{"formula": "MgTi2C", "sg": "P63/mmc", "xc": "GGA-PBEsol", "mean atomic volume [Å³/atom]": 15}
{"formula": "beta-YPS", "sg": "#12", "xc": "HSE06 hybrid DFT", "mean atomic volume [Å³/atom]": 13, "experiment": "volume 12.92 Å³/atom (280 K, diffraction)"}
{"formula": "BeO8SiTa2", "sg": "#119", "xc": "r2SCAN meta-GGA", "mean atomic volume [Å³/atom]": 10}
{"formula": "CaLiO6TiW", "sg": "#146", "xc": "r²SCAN+rVV10", "mean atomic volume [Å³/atom]": 11}